* LaPt₃ (space group Pm3̄m): rSCAN (remark: doubtful) Fermi velocity averaged over the Fermi surface 4.661 10⁵ m/s
* Zr₃TiSe₂Te₆ (space group P2/m), (001) biaxial strain, ε = +2%: r2SCAN+D3(BJ) lowest optical phonon frequency at Γ (imaginary shown as negative) 37.24 cm^-1
* TiO2 (space group Pmmn): PET-OMat-S+D3(BJ) (machine-learned potential) lattice thermal conductivity at 300 K, averaged over x, y and z 12.14 W/(m·K), lattice thermal conductivity (κ_xx + κ_yy + κ_zz)/3 at 300 K with one isotope per element 12.22 W/(m·K); vs lab value: TiO2 (phase not stated): thermal conductivity = 8.8 W/(m K)
* SrCe₃Hg₄ (space group Im3̄m): PET-OMat-S (machine-learned potential) ΔE_f -0.36 eV per atom
* NaCdPO4 (space group I-4): HSE calculated lowest direct band-gap energy E_dir 5.466 eV
* MgHfP₂ (space group R3̄m): LDA DOS within ~0.4 eV of E_F 0.188 states/eV per atom
* LiMg₂AlSe₄ (space group I4̄): DD-RSH-CAM calculated lowest direct band-gap energy E_dir 4.407 eV
* MnIn (space group P4/mmm): AM05 (remark: without LO-TO splitting) highest optical phonon frequency at Γ 228 cm^-1
* Sb4SSeTe4 (space group Cm): SevenNet-0+D3(BJ) (machine-learned potential) B_0 40 GPa
* zinc telluride (ZnTe): HSE (remark: without LO-TO splitting) highest optical phonon frequency at Γ 174 cm^-1; vs lab value: highest zone-centre phonon = 176.8 cm⁻¹ (inelastic neutron scattering at room temperature)
* MgZnO₂ (space group R3̄m), uniaxial [0001] strain of +0.8%: rigid-ion Morse (force field) V/N 9.3 Å^3/atom
* CuZnSn₂O₆ (space group R3): GGA-PBEsol DOS within ~0.2 eV of E_F 0.407 states/eV per atom, DOS spin polarization near E_F -99.97 %, maximum atom-resolved spin moment 0.636 Bohr magnetons
* AlB₄P₄Sb (space group I4̄): r²SCAN electron effective mass 0.33 m0
* Lu₂YAlO₆ (space group R3̄): HSE calculated VBM–CBM gap 5.68 eV
* NiMoP₂ (space group P6₃/mmc): r²SCAN unit-cell parameter a 3.334 Å, c lattice constant 11.12 Å, density 6.720 g/cc, average nearest-neighbor distance 2.335 Å
* Ga₆AlAsSb₆ (space group Imm2): HSE longest Al bond length in the first coordination shell 2.670 Å